Simulation summary

DFT-HSE06 run on Cd2GeO4 (space group R-3) finished: computed smallest direct gap = 3.08 eV, computed Eg^SOC = 3.08 eV, calculated density = 5.21 g/cm3, formation energy ΔEcp relative to the most competing phases = 34 meV per atom; vs lab value: Cd2GeO4 (Pnma): optical gap 3.15 eV (taken as an indirect transition, at an unstated temperature, from photoelectrolysis spectra); Cd2GeO4 (olivine, Pnma): density 6.4 g/cm³ (direct density measurement)
DFT-r2SCAN run on NdCoSi3 (space group I4mm) finished: atomic volume = 16.2 A^3/atom